{"formula": "trigonal BaMg₂SbBi", "sg": "P3m1", "case": "tellurium replacing antimony (Te(Sb)), site fraction 1/9", "xc": "vdW-DF3-opt2", "computed largest gap near EF [eV]": 0.836, "computed HOMO-LUMO gap [eV]": 0.000}
{"formula": "NaLi2CrO4", "sg": "I-42m", "xc": "r²SCAN+rVV10", "computed largest gap near EF [eV]": 2.330, "computed HOMO-LUMO gap [eV]": 0.062}
{"formula": "monoclinic Ga₇P₆As", "sg": "Cm", "case": "antimony replacing phosphorus (Sb(P)) (site 1 of 6), site fraction 1/12", "xc": "DD-r²SCANH", "computed largest gap near EF [eV]": 2.033, "computed HOMO-LUMO gap [eV]": 2.033}
{"formula": "monoclinic Zn₃HgCd₂S₆", "sg": "Pm", "case": "chlorine replacing sulfur (Cl(S)) (site 4 of 6), x_Cl = 16.7%", "xc": "r²SCAN", "computed largest gap near EF [eV]": 0.884, "computed HOMO-LUMO gap [eV]": 0.000}
{"formula": "La2GeBr2", "sg": "P-3m1", "case": "neutral Br interstitial, 35-atom cell", "xc": "HSE06+D3(BJ)", "computed largest gap near EF [eV]": 0.705, "computed HOMO-LUMO gap [eV]": 0.000}
{"formula": "Ba3W2O9", "sg": "R-3c", "case": "Se substituting for W, 1 in 4", "xc": "RS-DDH", "computed largest gap near EF [eV]": 5.692, "computed HOMO-LUMO gap [eV]": 5.692}
{"formula": "In4Ga4As3Sb5", "sg": "P1", "case": "neutral Ga vacancy (site 2 of 4), 32-atom cell", "xc": "HSE", "computed largest gap near EF [eV]": 0.304, "computed HOMO-LUMO gap [eV]": 0.000}
{"formula": "trigonal ZnCd₅Se₃Te₃", "sg": "P3m1", "case": "bismuth replacing tellurium (Bi(Te)) (site 2 of 3), site fraction 1/9", "xc": "HSE", "remark": "doubtful: a missing or small moment may come from starting with too little spin, or none", "computed largest gap near EF [eV]": 0.787, "computed HOMO-LUMO gap [eV]": 0.000, "total spin moment per cell [μB]": 0.000, "highest spin moment of any atom [μB]": 0.000}
{"formula": "Sc6WO12", "sg": "R-3", "case": "Na substituting for Sc, 16.7% Na", "xc": "DD-r²SCANH", "remark": "doubtful", "computed largest gap near EF [eV]": 2.485}
{"formula": "scheelite-type CaMoO4", "sg": "I41/a", "case": "Lu substituting for Ca, 1 in 8", "xc": "r²SCAN+D3(BJ)", "computed largest gap near EF [eV]": 3.402, "computed HOMO-LUMO gap [eV]": 0.000, "experiment": "undoped CaMoO4 (I41/a): band gap = 4.76 eV (single crystal, optical absorption edge)"}
{"formula": "orthorhombic ordered MgS₀.₂₅Te₀.₇₅", "sg": "Pmm2", "case": "neutral tellurium on the sulfur site (Te(S)), supercell of 32 atoms", "xc": "GGA-PBEsol", "computed largest gap near EF [eV]": 1.972, "computed HOMO-LUMO gap [eV]": 1.972}
{"formula": "tetragonal Zr₃GeO₈", "sg": "I4̄2m", "case": "platinum replacing germanium (Pt(Ge)), site fraction 1/4", "xc": "mTASK", "computed largest gap near EF [eV]": 2.565, "computed HOMO-LUMO gap [eV]": 2.565}
{"formula": "triclinic AlIn₆Sb₇", "sg": "P1", "xc": "HSE", "computed largest gap near EF [eV]": 0.735, "computed HOMO-LUMO gap [eV]": 0.735}
{"formula": "tetragonal Zn₂CdPbSe₄", "sg": "I4̄", "xc": "HSE", "computed largest gap near EF [eV]": 1.581, "computed HOMO-LUMO gap [eV]": 1.581}
{"formula": "monoclinic Sc₂YLa₃O₉", "sg": "Cm", "case": "nitrogen replacing oxygen (N(O)) (site 3 of 9), site fraction 1/27", "xc": "r²SCAN+D3(BJ)", "computed largest gap near EF [eV]": 1.989, "computed HOMO-LUMO gap [eV]": 1.439}
{"formula": "hexagonal Ga2S3", "sg": "P61", "case": "Sb substituting for Ga (site 1 of 2), 1 in 12", "xc": "HSE", "computed largest gap near EF [eV]": 2.693, "computed HOMO-LUMO gap [eV]": 2.693, "experiment": "undoped Ga2S3 (Cc): band gap = 2.8 eV"}
{"formula": "triclinic AuRbI₄O₁₂", "sg": "P1", "case": "neutral oxygen-site vacancy (V(O)) (site 3 of 6), supercell of 36 atoms", "xc": "HSE", "computed largest gap near EF [eV]": 2.702, "computed HOMO-LUMO gap [eV]": 2.702, "experiment": "undoped AuRbI4O12 (C2): band gap = 2.5 eV"}
{"formula": "monoclinic ZnBF₅", "sg": "C2/c", "case": "silver replacing zinc (Ag(Zn)), site fraction 1/4", "xc": "revPBE0", "computed largest gap near EF [eV]": 4.279, "computed HOMO-LUMO gap [eV]": 3.943, "total spin moment per cell [μB]": 1, "highest spin moment of any atom [μB]": 0.656}
{"formula": "Na3LuCl6", "sg": "R-3", "case": "neutral Cl interstitial, 30-atom cell", "xc": "HSE", "remark": "doubtful: the cells may differ in a second way, such as a distortion that only some of them made, so their differences needn't come from the stated change", "computed largest gap near EF [eV]": 4.090, "computed HOMO-LUMO gap [eV]": 2.246}
{"formula": "rhombohedral Zn₅MgS₅Se", "sg": "R3m", "case": "neutral zinc self-interstitial (Znᵢ), supercell of 36 atoms", "xc": "r²SCANh", "computed largest gap near EF [eV]": 1.852, "computed HOMO-LUMO gap [eV]": 1.852}
{"formula": "orthorhombic Ga₂InN₃", "sg": "Pmn2₁", "xc": "RS-DDH", "computed largest gap near EF [eV]": 1.481, "computed HOMO-LUMO gap [eV]": 1.481}
{"formula": "tetragonal MoLa₂O₆", "sg": "I4₁/acd", "case": "vanadium replacing molybdenum, site fraction 1/4", "xc": "HSE", "remark": "doubtful: the cell isn't fully relaxed", "computed largest gap near EF [eV]": 3.900, "computed HOMO-LUMO gap [eV]": 0.000, "total spin moment per cell [μB]": 1, "highest spin moment of any atom [μB]": 0.151, "experiment": "MoLa2O6 (I41/acd): optical gap = 3.65 eV (at an unstated temperature, by reflection spectroscopy, on a powder)"}
{"formula": "Cd2Zn6S5Se3", "sg": "P3m1", "case": "neutral Se-on-S antisite (site 2 of 5), 48-atom cell", "xc": "HSE", "computed largest gap near EF [eV]": 1.867, "computed HOMO-LUMO gap [eV]": 1.867}
{"formula": "tetragonal Mn₂Sr₂OSe₂F₂", "sg": "I4/mmm", "xc": "HSE", "computed largest gap near EF [eV]": 2.712, "computed HOMO-LUMO gap [eV]": 2.712, "highest spin moment of any atom [μB]": 4.463}
{"formula": "orthorhombic ZrAgYS₄", "sg": "Imma", "case": "arsenic replacing sulfur (As(S)) (next to 1 Ag, 2 Y and 1 Zr), site fraction 1/16", "xc": "HSE", "remark": "doubtful: the k-mesh, or the interpolation on it, may be too coarse", "computed largest gap near EF [eV]": 0.710}
{"formula": "celestine (strontium sulfate)", "sg": "Pnma", "case": "selenium replacing sulfur (Se(S)), x_Se = 25%", "xc": "HSE", "computed largest gap near EF [eV]": 6.785, "computed HOMO-LUMO gap [eV]": 6.785}
{"formula": "LaBSiO₅ stillwellite", "sg": "P3₁", "case": "neutral silicon self-interstitial (Siᵢ), supercell of 24 atoms", "xc": "AM05", "computed largest gap near EF [eV]": 2.188, "computed HOMO-LUMO gap [eV]": 2.188}
{"formula": "Y2C3N6", "sg": "P-1", "case": "Cr substituting for Y, 1 in 6", "xc": "r²SCAN", "computed largest gap near EF [eV]": 1.280, "computed HOMO-LUMO gap [eV]": 1.280}
{"formula": "Ga4Al4TeSe7", "sg": "P3m1", "xc": "DD-r²SCANH", "computed largest gap near EF [eV]": 1.811, "computed HOMO-LUMO gap [eV]": 1.811}
{"formula": "monoclinic Ga₂In₂P₃As", "sg": "Cm", "case": "aluminum replacing indium (Al(In)) (next to 4 P), site fraction 1/8", "xc": "HSE", "computed largest gap near EF [eV]": 1.421, "computed HOMO-LUMO gap [eV]": 1.421}
{"formula": "chalcopyrite zinc silicon arsenide", "xc": "mBJ", "computed largest gap near EF [eV]": 1.776, "computed HOMO-LUMO gap [eV]": 1.776, "experiment": "band gap = 1.7 eV (chalcopyrite, 298 K)"}
{"formula": "rhombohedral Sn₄S₃Se₄Te", "sg": "R3m", "xc": "TASK", "computed largest gap near EF [eV]": 0.659, "computed HOMO-LUMO gap [eV]": 0.659}